Within DFT (PBE), KO3Br (R3m) (remark: doubtful: it includes the strain energy of another functional's geometry) is found to have a formation energy of -0.6 eV/atom. Measurements on KO3Br (R3m) find a formation enthalpy of -0.7466 eV/atom (298 K). Within DFT (LDA), Ti (P6/mmm) (at p = 3 GPa) (remark: without LO-TO splitting) is found to have a highest Γ-point phonon frequency of 230 cm⁻¹. YGa2 (P6/mmm) (+3.6% biaxial strain in the (0001) plane, other dimensions held) was studied in DFT (PBEsol), where its ρλ figure of merit for basal-plane transport equals 13.28 10⁻¹⁶ Ω m², its product of resistivity and electron mean free path along the c direction equals 20.77 10⁻¹⁶ Ω m², its strain energy E_s equals 36.65 meV/atom and its mean in-plane stress (negative in compression) equals 7.120 GPa. V2NbB6 (R-3m) was studied in MS2 (remark: doubtful: it includes the strain energy of another functional's geometry), where its formation energy equals -0.7 eV/atom. Within PBE+SOC, rock-salt LiI is found to have a calculated smallest valence-to-conduction band gap at the same k-point of 3.891 eV. When LiI (Fm-3m) is measured, the band gap is 6.1 eV (rock salt, mostly low-temperature values). InAl2P2As (I-4m2) was studied in GFN1-xTB (tight binding) (remark: without LO-TO splitting), where its highest Γ-point phonon frequency equals 389 cm⁻¹. Within DFT (PBE), ordered Mg0.5Zn0.5Se (P3m1) is found to have a static dielectric constant κ of 9. NaCl-type ScP was studied in DFT (PBEsol), where its cell volume per atom equals 18 Å³ per atom. Measurements on it find a volume of 18.74 Å³/atom (diffraction). Within DFT (PBEsol), zinc-blende ZnSe ((001) biaxial strain, ε_∥ = +2.25%, ε_⊥ = 0) is found to have a hole effective mass (harmonic mean over directions) of 0.199 m_0, a strain energy E_s of 8.037 meV/atom and a mean in-plane stress (negative in compression) of 2.906 GPa. In the lab, unstrained ZnSe (zincblende, F-43m) shows a hole mass of 0.6 m_e. B3N2As (I-4m2) ((001) biaxial strain, ε_∥ = +1.6%, ε_⊥ = 0) was studied in DFT (PBEsol), where its strain energy E_s equals 7.776 meV/atom and its mean in-plane stress (negative in compression) equals 9.316 GPa. Within PBEsol on HSE06 bands + spin-orbit coupling, ordered Mg0.5Zn0.5S0.5Se0.5 (P3m1) ((0001) in-plane biaxial strain of -1.5%) is found to have an orientation-averaged electron mobility at 300 K of 328.9 cm²/Vs, an average electron mobility in the strained plane at 300 K of 330.4 cm²/Vs, an out-of-plane electron mobility at 300 K under in-plane strain of 325.7 cm²/Vs, a hole mobility μ_h at 300 K (averaged over directions) of 25.78 cm²/Vs, a mean μ_p within the strained plane at T = 300 K of 36.23 cm²/Vs and a p-type carrier mobility at 300 K, perpendicular to the plane of applied strain of 4.879 cm²/Vs. Within DFT (PBE), fluorite-type Al2Pt (Fm-3m) ((110) biaxial strain, ε_∥ = +2.4%, ε_⊥ = 0) is found to have a calculated bandgap energy of 0.0 eV. When unstrained Al2Pt (Fm-3m) is measured, the band gap is 0 eV (a metal, no gap).